Tb2MgGe2 (P4/mbm), (201) slab | r2SCAN | surface energy per unit area 1.27 J/m^2
La2Pd2Al (C2/c), (101) slab | r2SCAN | surface energy per unit area 0.99 J/m^2
Zn3Cr3O8 (R-3m) | r2SCAN+rVV10 | theoretical density 5.56 g cm⁻³ | energy above the lowest-energy combination of other phases 17 meV/atom | atomization energy per atom 4.90 eV per atom | density of states at the Fermi level 0.25 per eV per atom
CaHgO2 (R-3m), (01-12) slab | PET-MAD, on structures that it relaxed and DFT didn't (remark: on (01−12), with the saddle 0.08 eV below the gas) | dissociative adsorption barrier of gas-phase H2O (MLIP, on MLIP-relaxed structures) 0.00 eV
Ga2SnTe (I-42d) | HSE06 with spin-orbit coupling where it matters, averaged at 300 K, over all directions | average effective mass of holes with the HSE06 hybrid functional 0.37 m_e
CaMg3O4 (Pm-3m) | r2SCAN+rVV10 | theoretical density 3.47 g cm⁻³ | energy above the lowest-energy combination of other phases 155 meV/atom | atomization energy per atom 5.32 eV per atom
MgZrN2 (I41/amd) | DD-RSH-CAM with spin-orbit coupling | calculated DD-RSH-CAM Eg(min. direct) − Eg(fundamental) 0.00 eV
SrSc2Pt3 (Pnma), (101) slab | r2SCAN | surface energy per unit area 0.98 J/m^2
Zr2IrZn (Fm-3m) | r2SCAN | bulk modulus K 156 GPa
Sr3Ni3Ga4 (R3m) | r2SCAN | total magnetic moment per atom 0.00 μB/atom
Hg4CdTe5 (P3m1) | HSE06 | calculated E_gap 0.18 eV [measured: Hg0.8Cd0.2Te (alloy, F-43m): band gap = 0.16 eV (298 K, optical absorption)]
Ti2TcCo (Fm-3m), (210) slab | r2SCAN | surface energy per unit area 2.94 J/m^2
ZrTiPd (Amm2) | r2SCAN | theoretical density 7.52 g cm⁻³ | energy above the lowest-energy combination of other phases 49 meV/atom | atomization energy per atom 5.25 eV per atom | density of states at the Fermi level 1.12 per eV per atom
Zn2TeS (Cm) | r2SCAN+rVV10 | theoretical density 5.14 g cm⁻³ | energy above the lowest-energy combination of other phases 49 meV/atom | atomization energy per atom 2.92 eV per atom
Ag2CdSiS4 (Pmn21) | G0W0 with spin-orbit coupling | calculated E_gap 2.39 eV [measured: band gap = 2.56 eV (powder, diffuse reflectance)]
Y5Al3 (P63/mcm) | r2SCAN+rVV10 | elongation of the Wulff shape 1 | flatness of the Wulff construction 1.13 | surface area fraction of the dominant form on the equilibrium crystal shape 21 % | Wulff-averaged surface energy 1.206 J/m^2 | ΔEf (5 nm particle) -0.080 eV per atom | Wulff crystal sphericity 0.98
Sb3AsS6 (Pmc2_1), iron replacing antimony (Fe_Sb) | the study of a defect (r2SCAN+rVV10, against HSE06's band edges) | formation energy of the defect with the Fermi level at mid-gap, under growth conditions that favour it 0.90 eV
La2O (R-3m), (0001) surface | r2SCAN (remark: on (0001), next to La) | activation barrier Ea for NH3(ads) dissociation calculated with the r2SCAN functional 0.40 eV | r2SCAN TS energy for NH3 dissociation relative to the gas-phase molecule and clean surface -0.337 eV | r2SCAN final-state (FS) energy of NH3 split into neighbouring adsorbates -2.95 eV
La2GeS (R-3m) | r2SCAN | bulk modulus K 64 GPa
ScPdZn2 (Fm-3m) | r2SCAN | bulk modulus K 119 GPa
YNiB4 (I4/mmm) | r2SCAN+rVV10 | atomic volume 9.9 A^3/atom
ytterbium aluminium garnet (Yb3Al5O12) | HSE06 | E_form -3.29 eV per atom
Ca2NiIrO6 (P2_1/c) | r2SCAN | E_form -1.95 eV per atom
UVC2 (Pnma) | r2SCAN | atomic volume 11.9 A^3/atom